Formula, Space group, Case, Functional, Remark, Result, observed
CuCdSSe, "R3m, #160", -, SevenNet-0 (machine-learned potential), -, elastic tensor component C11 -139.6 GPa; elastic tensor component C12 275.2 GPa; elastic tensor component C13 56.11 GPa; elastic tensor component C33 107.7 GPa; elastic tensor component C44 9.88 GPa; highest zone-center phonon frequency of the computed cell 199.6 cm⁻¹, -
ScBN₂, "P3m1, #156", -, DFT-PBE, doubtful: the cell is unstable against strain in DFT, elastic tensor component C11 -16730 GPa; elastic tensor component C12 17020 GPa; elastic tensor component C13 140.1 GPa; elastic tensor component C33 392.4 GPa; elastic tensor component C44 -1644 GPa, -
CuGaS₂, "P3m1, #156", -, WC, doubtful: the cell is unstable against strain in DFT, elastic tensor component C11 104.3 GPa; elastic tensor component C12 98.50 GPa; elastic tensor component C13 64.80 GPa; elastic tensor component C33 181.0 GPa; elastic tensor component C44 0.57 GPa, -
NaICl₂, "R3̄m, #166", -, DFT (LDA), doubtful: the cell is unstable against strain in DFT, elastic tensor component C11 17.59 GPa; elastic tensor component C12 31.00 GPa; elastic tensor component C13 7.57 GPa; elastic tensor component C33 30.34 GPa; elastic tensor component C44 10.38 GPa, -
Ti3SiGe4, P-43m, -, DFT-PBE, doubtful: the cell is unstable against strain in DFT, elastic tensor component C11 62.38 GPa; elastic tensor component C12 61.30 GPa; elastic tensor component C44 -7.90 GPa, -
Zr₂V₂C₃N, "R3̄m, #166", -, PET-MAD-S 1.6 (machine-learned potential), -, elastic tensor component C11 264.6 GPa; elastic tensor component C12 320.3 GPa; elastic tensor component C13 138.5 GPa; elastic tensor component C33 434.3 GPa; elastic tensor component C44 -565.2 GPa, -
aluminum antimonide, "R3̄m, #166", at 2 GPa, PET-OMAD-S (machine-learned potential), -, elastic tensor component C11 83.00 GPa; elastic tensor component C12 70.05 GPa; elastic tensor component C13 60.86 GPa; elastic tensor component C33 96.32 GPa; elastic tensor component C44 11.59 GPa, -
AlB2-type CaSi2, P6/mmm, -, DFT-PBEsol, doubtful: the cell is unstable against strain in DFT, elastic tensor component C11 84.39 GPa; elastic tensor component C12 98.30 GPa; elastic tensor component C13 30.46 GPa; elastic tensor component C33 81.22 GPa; elastic tensor component C44 45.29 GPa, -
Sc₂BeP₂S, "P6̄m2, #187", -, DFT-PBE, doubtful: the cell is unstable against strain in DFT, elastic tensor component C11 89.77 GPa; elastic tensor component C12 41.59 GPa; elastic tensor component C13 45.85 GPa; elastic tensor component C33 184.8 GPa; elastic tensor component C44 -30.37 GPa, -
β-cobalt, -, -, WC, -, "elastic tensor component C11 323.7 GPa; elastic tensor component C12 207.6 GPa; elastic tensor component C44 167.5 GPa; ν_H 0.306; speed of sound (longitudinal, polycrystalline) 6.488 km s⁻¹; isotropic aggregate V_S 3.429 km s⁻¹", "C11 225 GPa (298 K), C12 160 GPa (298 K), C44 92 GPa (298 K), Poisson's ratio 0.337 (β (fcc), 298 K); Co (hcp, P63/mmc): longitudinal speed of sound 5730 m/s (293 K), transverse speed of sound 3037 m/s (polycrystal)"
WSnS4, P-6m2, -, PBE+D3(BJ), doubtful: the cell is unstable against strain in DFT, elastic tensor component C11 193.2 GPa; elastic tensor component C12 57.72 GPa; elastic tensor component C13 8.50 GPa; elastic tensor component C33 50.56 GPa; elastic tensor component C44 -14.13 GPa, -
InLaSr₂, "Fm3̄m, #225", -, PET-OMat-S (machine-learned potential), -, elastic tensor component C11 11.32 GPa; elastic tensor component C12 25.16 GPa; elastic tensor component C44 15.44 GPa, -
CuAl, "Pm3̄m, #221", -, PET-OMAD-S (machine-learned potential), -, elastic tensor component C11 112.1 GPa; elastic tensor component C12 123.4 GPa; elastic tensor component C44 61.64 GPa, -
RuCo₂Si, "Fm3̄m, #225", -, DFT-PBE, doubtful: the cell is unstable against strain in DFT, elastic tensor component C11 192.2 GPa; elastic tensor component C12 228.8 GPa; elastic tensor component C44 78.92 GPa, -
GaYP2, P3m1, -, PET-MAD-S 1.6+D3(BJ) (machine-learned potential), -, elastic tensor component C11 81.72 GPa; elastic tensor component C12 41.13 GPa; elastic tensor component C13 48.66 GPa; elastic tensor component C33 124.7 GPa; elastic tensor component C44 -32.13 GPa, -
YInO₃, "P3m1, #156", -, DFT-PBEsol, doubtful: the cell is unstable against strain in DFT, elastic tensor component C11 233.9 GPa; elastic tensor component C12 171.4 GPa; elastic tensor component C13 108.6 GPa; elastic tensor component C33 174.2 GPa; elastic tensor component C44 59.36 GPa, -
ZnAgH₃, "Pm3̄m, #221", -, PET-OMat-S (machine-learned potential), doubtful: the cell is unstable against strain in DFT, elastic tensor component C11 57.41 GPa; elastic tensor component C12 73.61 GPa; elastic tensor component C44 -21.30 GPa, -
hafnium, "Im3̄m, #229", -, DFT (LDA), doubtful: the cell is unstable against strain in DFT, elastic tensor component C11 102.1 GPa; elastic tensor component C12 128.8 GPa; elastic tensor component C44 52.23 GPa, -
BiAuS₂, "P6̄m2, #187", -, PET-OMAD-S (machine-learned potential), -, elastic tensor component C11 43.58 GPa; elastic tensor component C12 42.04 GPa; elastic tensor component C13 49.20 GPa; elastic tensor component C33 212.4 GPa; elastic tensor component C44 -1.01 GPa, -
TiAl₂SrO₆, "P4/mmm, #123", -, rigid-ion Morse (force field), -, elastic tensor component C11 207.1 GPa; elastic tensor component C12 224.2 GPa; elastic tensor component C13 131.5 GPa; elastic tensor component C33 314.6 GPa; elastic tensor component C44 36.43 GPa, -
PdAu3Sn, P3m1, -, PET-OMat-S (machine-learned potential), -, elastic tensor component C11 112.0 GPa; elastic tensor component C12 114.2 GPa; elastic tensor component C13 82.06 GPa; elastic tensor component C33 150.7 GPa; elastic tensor component C44 -3.07 GPa, -
NaCl-type vanadium monohydride, -, -, SevenNet-0 (machine-learned potential), doubtful: the cell is unstable against strain in DFT, elastic tensor component C11 162.0 GPa; elastic tensor component C12 203.2 GPa; elastic tensor component C44 81.92 GPa, -
niobium arsenide, "Fm3̄m, #225", -, SevenNet-l3i5 (machine-learned potential), -, elastic tensor component C11 399.4 GPa; elastic tensor component C12 29.13 GPa; elastic tensor component C44 -3.39 GPa, -
ruthenium, "Im3̄m, #229", -, DFT (LDA), doubtful: the cell is unstable against strain in DFT, elastic tensor component C11 58.98 GPa; elastic tensor component C12 463.2 GPa; elastic tensor component C44 198.3 GPa, -
B2 RhTi, "Pm3̄m, #221", -, WC, doubtful: the cell is unstable against strain in DFT, elastic tensor component C11 171.3 GPa; elastic tensor component C12 225.7 GPa; elastic tensor component C44 65.78 GPa, -
W₂MgCaO₈, "I4̄, #82", -, PET-OMAD-S (machine-learned potential), -, elastic tensor component C11 143.4 GPa; elastic tensor component C12 79.20 GPa; elastic tensor component C13 57.46 GPa; elastic tensor component C33 135.7 GPa; elastic tensor component C44 7.09 GPa, -
Ca₃SiS, "P3m1, #156", -, DFT-PBEsol, doubtful: the cell is unstable against strain in DFT, elastic tensor component C11 37.02 GPa; elastic tensor component C12 54.74 GPa; elastic tensor component C13 5.94 GPa; elastic tensor component C33 24.46 GPa; elastic tensor component C44 -45.83 GPa, -
SnSc₂CoO₆, "P6̄m2, #187", -, rigid-ion Morse (force field), -, elastic tensor component C11 103.0 GPa; elastic tensor component C12 317.3 GPa; elastic tensor component C13 91.46 GPa; elastic tensor component C33 191.9 GPa; elastic tensor component C44 54.23 GPa, -
AlIn₂N₂Sb, "P3m1, #156", -, PET-OMAD-S (machine-learned potential), doubtful: the cell is unstable against strain in DFT, elastic tensor component C11 141.6 GPa; elastic tensor component C12 73.99 GPa; elastic tensor component C13 29.02 GPa; elastic tensor component C33 105.8 GPa; elastic tensor component C44 -28.17 GPa, -
BaFCl, "F4̄3m, #216", at 4 GPa, DFT (LDA), -, elastic tensor component C11 84.38 GPa; elastic tensor component C12 54.25 GPa; elastic tensor component C44 -12.24 GPa, -
ZnPb₃O₄, "P4/mmm, #123", -, rVV10, doubtful, elastic tensor component C11 134.2 GPa; elastic tensor component C12 59.97 GPa; elastic tensor component C13 31.47 GPa; elastic tensor component C33 40.81 GPa; elastic tensor component C44 -3.13 GPa, -
NbYSe₄, "P4̄m2, #115", -, MACE-MPA-0 (machine-learned potential), doubtful, elastic tensor component C11 73.14 GPa; elastic tensor component C12 62.56 GPa; elastic tensor component C13 54.97 GPa; elastic tensor component C33 140.8 GPa; elastic tensor component C44 4.74 GPa, -